DFT results

orthorhombic Nb$_{10}$Sn$_{3}$Ge$_{3}$ in Fmm2, orthorhombic was studied in r2SCAN, where its K$_{0}$ equals 174 GPa.

Within r2SCAN, orthorhombic TaIr in Pmma, orthorhombic is found to have a K$_{0}$ of 292 GPa.

Within r2SCAN, hexagonal Nb$_{3}$AlC$_{2}$ in P6$_{3}$/mmc, hexagonal is found to have a K$_{0}$ of 213 GPa.

Within r2SCAN, α-WB in I41/amd is found to have a K$_{0}$ of 362 GPa. Experiment gives it a bulk modulus of 381 GPa (powder, radial X-ray diffraction in a diamond anvil cell to 36 GPa).